Simulation summary

Crystal; Symmetry; Case; expt.; Functional; Remark; Volume [Å³/atom]
monoclinic Ge2H12B2N2; P2_1/c; pressure: 1 GPa; -; rVV10; -; 9
monoclinic PdPt4; C2/m; pressure: 4 GPa; -; EAM (force field); -; 15
tetragonal ditungsten boride; I4/mcm; -1.5% uniaxial strain parallel to [001]; unstrained W2B (I4/mcm): volume 12.26 Å³/atom (diffraction); MACE-MPA-0 (machine-learned potential); -; 12
rhombohedral Pb5STe4; R-3m; -; -; r²SCAN; -; 33
rock-salt gallium(III) arsenide; -; -; GaAs (F-43m): volume 22.59 Å³/atom (diffraction); GFN1-xTB (tight binding); -; 20
monoclinic Cu2CdGeSeS3; Cm; Cm ordering, 50% unlike pairs; -; MACE-MPA-0 (machine-learned potential); -; 21
Ag2F3; P4/mmm; -; -; PBEsol; -; 17
W3MoO12; I4mm; -2% biaxial strain in the (110) plane; -; r²SCAN; -; 14
Mn2Au5; C2/m; no spin; Mn2Au5 (C2/m): volume 16.67 Å³/atom (diffraction); LDA; -; 15
tetragonal Cd2InVAs4; I-4; +1.5% isotropic strain within the (001) plane; -; HSE03; -; 27
cubic V4N; Pm-3m; -; -; MACE-MPA-0 (machine-learned potential); -; 12
orthorhombic CI3F; Pnma; -; -; PBEsol+D3(BJ); -; 28
AgAlS2; Ama2; -; AgAlS2 (P3m1): volume 18.14 Å³/atom (diffraction); B1WC; -; 21
triclinic C15H10O2; P-1; pressure: 4.5 GPa; C15H10O2 (P-1) at ambient pressure: volume 9.78 Å³/atom (296 K, diffraction); PET-OMAD-S+D3(BJ) (machine-learned potential); -; 7
tetragonal V3Ru2; P4/mmm; -2% isotropic strain within the (110) plane; -; PBEsol; -; 13
orthorhombic TaMoAuAl5; Pmm2; -; -; r²SCAN; -; 16
monoclinic La4Pd3Rh; Cm; Cm ordering; -; PBEsol; -; 24
YbFCl; P4/nmm; -; -; WC; -; 17
tetragonal GdSn3; P4/mmm; -1.5% uniaxial strain parallel to [110]; unstrained GdSn3 (Pm-3m): volume 25.46 Å³/atom (diffraction); PBEsol; -; 25
rhombohedral In3Te4; R-3m; -; -; HSE06+D3(BJ); -; 29
tetragonal EuAuTeF; P4/nmm; -; -; r²SCAN; -; 22
rhombohedral HgMg4SSe4; R3m; -; -; PBEsol; -; 26
orthorhombic dichromium boride; -; +2.4% isotropic strain within the (001) plane; unstrained Cr2B (I4/mcm): volume 9.67 Å³/atom (diffraction); r²SCAN; -; 10
1T-palladium diselenide; P-3m1; -; PdSe2 (Pbca): volume 21.20 Å³/atom (diffraction); r2SCAN+D3(BJ); -; 20
monoclinic K2AlInSb2; Cm; -; -; PET-MAD-S 1.6 (machine-learned potential); -; 35
trigonal Ti6CO2; P-31m; -; -; PBEsol; -; 12
orthorhombic tetrafluoromethane; Fdd2; -; CF4 (C2/c): volume 13.28 Å³/atom (diffraction); rev-vdW-DF2; doubtful; 13
rhombohedral Ge3Si3C4; R3m; pressure: 1 GPa; -; GFN1-xTB (tight binding); doubtful: it relaxed to a cell whose proportions differ from the given one's by over 8%; 14
cubic TiReCo4; F-43m; -; -; PBEsol; -; 11
hexagonal Ca2PdCuP2; P-6m2; -; -; SCAN; -; 19
orthorhombic VB4; Immm; -; -; HISS; -; 8
tetragonal Hg2SnGeP4; I-4; -; -; HSE06; -; 24